Calculated properties

HSE gives hexagonal CdTe (started as wurtzite) a calculated direct band gap of 1.403 eV. As measured, CdTe (P63mc) has a band gap of 1.47 eV (film, UV-Vis absorption).

GGA-PBEsol predicts that ordered AlSe$_{0.5}$S$_{0.5}$ [Pmn2$_{1}$] (+1.6% uniaxial strain along [100]) has an E$_{strain}$ of 1.426 meV/atom and an axial stress under uniaxial loading (tensile positive) of 1.254 GPa.

GGA-PBE predicts that GaIn$_{4}$ScN$_{6}$ [C2/m] (-2.4% biaxial strain in the (001) plane) has a calculated direct band gap of 0.761 eV.

GGA-PBEsol gives Ga$_{2}$GeSiO$_{7}$ [Cm] a calculated VBM–CBM gap of 3.1 eV.

GGA-PBE predicts that SnO [Fm$\bar{3}$m] has a bulk modulus B$_{0}$ of 93 GPa. Experiment gives SnO (P4/nmm) a bulk modulus of 35 GPa.

GGA-PBEsol predicts that beta-Mg3As2 [P-3m1] (-1% biaxial strain in the (10-10) plane) has a lattice parameter c of 6.611 angstrom, a theoretical density of 3.560 g/cm³, a mean nearest-neighbor separation of 2.654 angstrom, a shortest Mg–neighbor distance in the first coordination shell of 2.602 angstrom, a d$_{max}$ from Mg to its first coordination shell of 2.930 angstrom and an out-of-plane strain ε$_{⊥}$ for the (10$\bar{1}$0) orientation of 0.908 %. Experimentally, unstrained Mg3As2 (Mn2O3 type, Ia-3) has a density of 3.148 g/cm³. Experimentally, unstrained Mg3As2 (hexagonal high-temperature modification, P-3m1) has a = 4.26, c = 6.738 Å.

GGA-PBE predicts that ordered Ga$_{0.5}$Al$_{0.5}$P [P3m1] (-2.4% biaxial strain in the (11-20) plane) has a lattice constant a of 3.830 angstrom, a lattice parameter c of 6.236 angstrom, a theoretical density of 3.262 g/cm³, a mean nearest-neighbor separation of 2.348 angstrom, a shortest Al–neighbor distance in the first coordination shell of 2.345 angstrom and a d$_{max}$ from Al to its first coordination shell of 2.363 angstrom.

SevenNet-l3i5 (machine-learned potential) predicts that TiSnSr$_{2}$O$_{6}$ [Fm$\bar{3}$m] has an E$_{f}$ of -2.7 eV atom⁻¹.

GGA-PBE predicts that ordered Mo$_{0.5}$W$_{0.5}$O$_{3}$ [P4/mmm] (+1% biaxial strain in the (001) plane) has an E$_{strain}$ of 4.777 meV/atom and a mean in-plane stress σ$_{∥}$ (positive = tensile) of 5.710 GPa.

PET-OMAD-S (machine-learned potential) gives ordered Sn$_{0.125}$Si$_{0.875}$ [R3] a volume of 19 A^3/atom.

r²SCAN gives Al$_{4}$AsN$_{3}$ [Cm] a theoretical density of 3.592 g/cm³, a mean nearest-neighbor separation of 1.969 angstrom, a lattice constant a of 12.17 angstrom, a b lattice parameter of 3.327 angstrom, a lattice parameter c of 5.755 angstrom and a lattice angle β of the conventional cell of 116.8 degrees.

GGA-PBE predicts that SnPbCs$_{2}$Br$_{6}$ [P4/mmm] (+2.4% uniaxial strain along [100]) has a lattice parameter c of 11.87 angstrom, a theoretical density of 4.135 g/cm³, a mean nearest-neighbor separation of 3.213 angstrom, a shortest Sn–neighbor distance in the first coordination shell of 2.928 angstrom, a d$_{max}$ from Sn to its first coordination shell of 3.051 angstrom and a strain averaged over the two transverse directions of -0.321 %.

LDA gives zinc-blende HgSe [F-43m] a volume of 28 A^3/atom. Experiment gives it a volume of 28.07 Å³/atom (diffraction).

GGA-PBEsol gives Na$_{2}$GeO$_{2}$ [P2$_{1}$2$_{1}$2$_{1}$] an E$_{f}$ of -1.5 eV atom⁻¹.

MACE-MPA-0+D3(BJ) (machine-learned potential) predicts that NbCrF$_{6}$ [I4/mmm] (+3% biaxial strain in the (001) plane) has an E$_{strain}$ of 19.90 meV/atom and a mean in-plane stress σ$_{∥}$ (positive = tensile) of 5.067 GPa.

HSE predicts that ordered Sc$_{0.5}$In$_{0.5}$N [R$\bar{3}$m] (remark: doubtful: it includes the strain energy of another functional's geometry) has an energy relative to the P3m1 ordering of 8.304 meV/atom.